W3S2Se4 (P3m1, No. 156), +1.5% uniaxial strain parallel to [11-20] / DFT (LDA) / hole mass (harmonic mean over directions): 0.909 m_e
BaLuCuS2Te (Cmcm) / PET-OMAD-S (machine-learned potential) / energy of formation: -1.44 eV/atom
ε-niobium nitride, 6 GPa / DFT-r2SCAN / density of states within about 0.2 eV of the Fermi level: 0.531 states/eV per atom
V3RhPt4 (Amm2, No. 38), 12 GPa / DFT-r2SCAN / lattice constant a: 4.327 Å / lattice constant b: 5.338 Å / lattice constant c: 9.407 Å / density: 15.84 g/cm³ / mean distance to the nearest neighbour: 2.637 Å / shortest distance from Pt to its first shell of neighbours: 2.629 Å
MgGeP2 (magnesium germanium phosphide) (I-42d, No. 122), (001) in-plane biaxial strain of +1% / DFT-HSE06 / mean electron mass: 0.35 m_e
stannite copper zinc germanium sulfide, +1% uniaxial strain parallel to [001] / DFT-PBEsol / volume: 18.3 Å³/atom
hcp lutetium, -0.75% uniaxial strain parallel to [11-20] / DFT-r2SCAN / lattice constant c: 5.457 Å / density: 10.06 g/cm³ / mean distance to the nearest neighbour: 3.394 Å / shortest distance from Lu to its first shell of neighbours: 3.394 Å / longest distance from Lu to its first shell of neighbours: 3.505 Å / mean transverse strain: 0.170 %; vs experiment: unstrained Lu (P63/mmc): a = 3.5, c = 5.5 Å (293 K); unstrained Lu (hexagonal, P63/mmc): density 9.841 g/cm³
CS2 (carbon disulfide) (R-3c, No. 167), 1 GPa / HSE06+D3 / calculated band gap: 3.78 eV
RuInO4 (P2_1/c, No. 14), (001) in-plane biaxial strain of +3% / DFT-PBEsol (remark: doubtful) / volume: 12.0 Å³/atom
face-centered tetragonal indium, +1% uniaxial strain parallel to [001] / TM (remark: doubtful: the k-mesh, or the interpolation on it, may be too coarse) / energy relative to the unstrained cell: 0.345 meV/atom / uniaxial stress, positive in tension: 0.677 GPa
chalcopyrite CuBSe2, (100) in-plane biaxial strain of +0.5% / DFT-HSE06 / volume: 17.0 Å³/atom
In3CdBi (P21/m) / DFT-PBEsol / calculated band gap: 0.00 eV
ThNI (thorium nitride iodide), sheet / PBEsol+SOC / electron affinity: 3.30 eV
BaSnO3 (barium stannate) (R-3, No. 148), 10 GPa / DFT-r2SCAN / volume: 14.9 Å³/atom; vs experiment: BaSnO3 (Pm-3m) at ambient pressure: volume 13.87 Å³/atom (diffraction)
Eu3Sn2Se2Te3 (C2/m, No. 12) / DFT-PBEsol / bulk modulus: 44 GPa
W2NiPt (Pmmm, No. 47) / LAK (remark: doubtful: it includes the strain energy of another functional's geometry) / energy of formation: 0.04 eV/atom
BaPtIrGa2 (I-4m2) / MS0 / density of states within about 0.2 eV of the Fermi level: 0.375 states/eV per atom
CaMg2Pt (Cmcm, No. 63) / DFT-PBEsol / energy of formation: -0.61 eV/atom
rhombohedral perovskite BiAlO3, (10-10) in-plane biaxial strain of +2% / DFT-PBEsol (remark: doubtful) / hole mass (harmonic mean over directions): 2.020 m_e
1T-niobium diselenide, -2.4% uniaxial strain parallel to [1-100] / MS-PBEl / density of states within about 0.2 eV of the Fermi level: 0.550 states/eV per atom / mean Fermi velocity: 4.923 10⁵ m/s
MoPd8 (I4/mmm) / GFN1-xTB (tight binding) (remark: without LO-TO splitting) / top optical phonon: 177 cm-1
CdZn2Se2Te (P3m1, No. 156), in the MgZn2Se2Te lattice / DFT-HSE06 / calculated band gap: 0.81 eV
Co4CuAg (P4/mmm, No. 123) / DFT-PBEsol / net moment: 1.04 μB/atom
ZrPtSi3 (P2/m, No. 10) / DFT-r2SCAN / energy of formation: -0.67 eV/atom